Calculated properties

LaAlTe2 (space group Pm) (-3.6% uniaxial strain along [001]) was studied in evGW@r²SCAN, where its calculated bandgap energy equals 0.82 eV.

Within GGA-PBEsol, ZrPtZn2 (space group Cmcm) is found to have a resistivity ρ at 300 K of 35.5 uOhm cm.

Within HSE06+D3(BJ), HfSnS3Se (space group Pm) is found to have a calculated bandgap energy of 0.51 eV.

Within r²SCAN+rVV10, Hf4GeSn3 (space group P-43m) is found to have an average volume per atom of 32.5 Å³ per atom.

CuMnAs (space group P4/nmm) (-3% biaxial strain in the (001) plane) was studied in MS-B86bl (remark: not the ground state), where its DOS within ~0.2 eV of EF equals 0.552 states/eV per atom, its spin polarization near EF equals -10.43 % and its highest spin magnetic moment among all atomic sites equals 3.042 Bohr magnetons. Experiment gives CuMnAs (tetragonal Cu2Sb type, P4/nmm) an ordered moment of 3.6 μB (film, for Mn, 300 K, neutron diffraction).

Within GGA-PBEsol, ordered Na0.5Li0.5GaTe2 (space group I-4) (remark: without LO-TO splitting) is found to have an ω_max(Γ) of 259 cm^-1.

AgAuSnO2 (space group C2/c) was studied in GGA-PBEsol, where its calculated bandgap energy equals 0.34 eV.

Within GGA-PBEsol, ordered AlSb0.75As0.25 (space group R-3m) (at 6 GPa) (remark: without LO-TO splitting) is found to have an ω_max(Γ) of 310 cm^-1.